Calculated properties

DD-r2SCANH run on Mg4SSe3 (Pm-3m) finished: calculated minimum direct energy gap = 3.414 eV
PBEsol run on CdMg3O4 (P-4m2) finished: calculated minimum direct energy gap = 1.698 eV
HSE06@PBE run on MgCd2SeTe2 (P3m1) finished: calculated minimum direct energy gap = 1.631 eV
evGW0@r2SCAN run on BeCd3SeTe3 (Pmm2) finished: calculated minimum direct energy gap = 1.918 eV
BLYP run on zirconium(IV) sulfide (P21/m) finished: calculated minimum direct energy gap = 1.410 eV
HSE06 run on LuWN3 (Ama2) finished: calculated minimum direct energy gap = 2.911 eV
RS-DDH run on delta-gallium(II) selenide finished: calculated minimum direct energy gap = 1.897 eV; vs experimental value: GaSe (P63mc): band gap 3.0 eV (film, 2 layers, 77 K, scanning tunnelling spectroscopy)
HSE06 run on LiC2HO2 (P-1), uniaxial [100] strain of +3% (remark: doubtful: the step to a band edge, which was taken from another method's bands, may not hold here) finished: calculated minimum direct energy gap = 4.718 eV
evGW0@r2SCAN run on AlN (F-43m), +1% biaxial strain in the (001) plane finished: calculated minimum direct energy gap = 6.278 eV; vs experimental value: AlN (F-43m): smallest direct gap 5.93 eV (film, spectroscopic ellipsometry)
r2SCAN run on Mg2HgZnS4 (P-4m2) finished: calculated minimum direct energy gap = 2.072 eV
DD-RSH-CAM run on RbTlIn2Cl4 (P2/m), (010) in-plane biaxial strain of +3.6%, no out-of-plane cell relaxation finished: calculated minimum direct energy gap = 4.141 eV
N12-SX run on C54 RuAl2, (001) in-plane biaxial strain of -1% finished: calculated minimum direct energy gap = 1.864 eV, elastic strain energy = 3.934 meV per atom, mean in-plane stress σ∥ (positive = tensile) = -4.475 GPa
HSE06 run on MgZrIrIn (F-43m) finished: calculated minimum direct energy gap = 1.873 eV, hole effective mass (harmonic mean over directions) = 0.522 m0, VRH shear modulus G = 58.61 GPa, modulus of elasticity (Hill average) = 154.9 GPa, C11 = 178.0 GPa, C12 = 127.7 GPa
HSE06 run on CaBi2SnO6 (R3), +1% [11-20] uniaxial strain, lateral dimensions fixed finished: calculated minimum direct energy gap = 4.421 eV
HISS run on Pb4HgSe2Te3 (R3m) finished: calculated minimum direct energy gap = 1.280 eV
r2SCAN0 run on MgZnO2 (Cmmm), +0.75% biaxial strain in the (001) plane finished: calculated minimum direct energy gap = 4.823 eV; vs experimental value: MgZnO2 (alloy, P63mc): band gap 4.5 eV (film)
HSE06 run on Ca2LaNbO6 (R3), (0001) in-plane biaxial strain of +2%, no out-of-plane cell relaxation finished: calculated minimum direct energy gap = 5.347 eV
HISS run on hafnium zirconate (C2/m) finished: calculated minimum direct energy gap = 6.913 eV
HSE06 run on K2ScInI4Br2 (P-1), at the lattice parameters of Rb2ScInI4Br2 finished: calculated minimum direct energy gap = 3.014 eV
HSEsol+SOC run on Ga3AlN4 (R3m), uniaxial [11-20] strain of +1.6% finished: calculated minimum direct energy gap = 3.442 eV, elastic strain energy = 2.669 meV per atom, uniaxial stress (tension positive) = 4.856 GPa; vs experimental value: Ga3AlN4 (alloy, P63mc): band gap 3.95 eV (film, 106 nm, 300 K, spectroscopic ellipsometry)
HSE06 run on Cd4Se3Te (Cm) finished: calculated minimum direct energy gap = 1.353 eV
M06-SX run on Mg4Bi2AsPO12 (Amm2), at 1.5 GPa finished: calculated minimum direct energy gap = 5.382 eV
HSE06 run on AlB2P2Sb (P3m1), at the lattice parameters of GaB2P2Sb finished: calculated minimum direct energy gap = 1.345 eV
HSE06 run on cesium tin triiodide (I4/mcm) finished: calculated minimum direct energy gap = 0.886 eV
r2SCAN run on Cu2CdSiO4 (C2/m), at the lattice parameters of Cu2ZnSiO4 finished: calculated minimum direct energy gap = 1.817 eV
mTASK run on KMg4Sb3 (R-3m) finished: calculated minimum direct energy gap = 2.318 eV
HSE06 run on PtS (P42/mmc) finished: calculated minimum direct energy gap = 1.773 eV; vs experimental value: optical gap 0.8 eV (298 K)
TASK run on zinc selenogallate (P-42m) finished: calculated minimum direct energy gap = 2.442 eV; vs experimental value: ZnGa2Se4 (defective stannite, I-42m): band gap 2.32 eV (single crystal, 298 K, optical absorption)
HSE06 run on Pb2SnSSe2 (I4mm) finished: calculated minimum direct energy gap = 0.488 eV, hole effective mass (harmonic mean over directions) = 0.252 m0
r2SCANh+SOC run on InGa4Al3As8 (R3m) finished: calculated minimum direct energy gap = 1.202 eV
HSEsol+SOC run on InGa3P3Sb (P3m1), (11-20) in-plane biaxial strain of +1.6%, no out-of-plane cell relaxation (remark: doubtful: the gap is so narrow that the bands may be crossed or inverted) finished: calculated minimum direct energy gap = 0.092 eV
r2SCAN run on GeSiC2 (R3m) finished: calculated minimum direct energy gap = 2.382 eV